Simulation summary

Formula; Symmetry; System; Functional; Remark; Result; measured
vanadium monosulfide; No. 62; biaxial ε∥ = -0.5%, (001) plane; CHGNet 0.3.0 (machine-learned potential); -; mean atomic volume 13.5 Å³ per atom; unstrained VS (Pnma): volume 14.11 Å³/atom (diffraction)
ordered Fe₂Sb₀.₅As₀.₅; No. 74; -; HSE03; -; "D(E) averaged from about 0.4 eV below to about 0.4 eV above EF 0.371 states/eV per atom; spin polarization near EF -28.31 %; maximum local spin moment 3.230 μ_B; mixing enthalpy with respect to P4/nmm Fe₂As and P4/nmm Fe₂Sb 30.91 meV per atom"; -
ZrTiF6; Fm-3m; -; SevenNet-l3i5 (machine-learned potential); not the ground state; E_form -3.40 eV atom⁻¹; -
Mg₂Hg₂S₃Te; No. 65; -; PET-OMat-S (machine-learned potential); -; frequency of the lowest Γ-point optical mode (negative values denote imaginary frequencies) -64.45 cm^-1; -
Sn3C2Si3; P3m1; -; hybrid DFT (HSE06); -; computed energy gap 0.00 eV; -
MgYPd₂; No. 123; -; DFT (r2SCAN); -; E_form -0.80 eV atom⁻¹; -
Ga₃AsSb₂; No. 25; -; DFT (r2SCAN); -; E_form -0.28 eV atom⁻¹; -
rhombohedral barium bismuthate; -; -0.8% [0001] uniaxial strain; PET-OMat-S (machine-learned potential); -; frequency of the lowest Γ-point optical mode (negative values denote imaginary frequencies) -32.83 cm^-1; -
CaCd₂Ag₂; No. 139; -; HSEsol+SOC; -; D(E) averaged from about 0.2 eV below to about 0.2 eV above EF 0.400 states/eV per atom; -
Ag2BiGaS4; I-4; on the lattice of Ag2BiGaSe4; hybrid DFT (HSE06); without LO-TO splitting; maximum zone-center phonon frequency (no LO-TO splitting) 295 cm^-1; -
Sc3GaN4; I4/mmm; -; DFT-LDA; -; computed energy gap 0.43 eV; -
AuAgSe₄; No. 13; -; vdW-DF3-opt2; -; E_form -0.06 eV atom⁻¹; -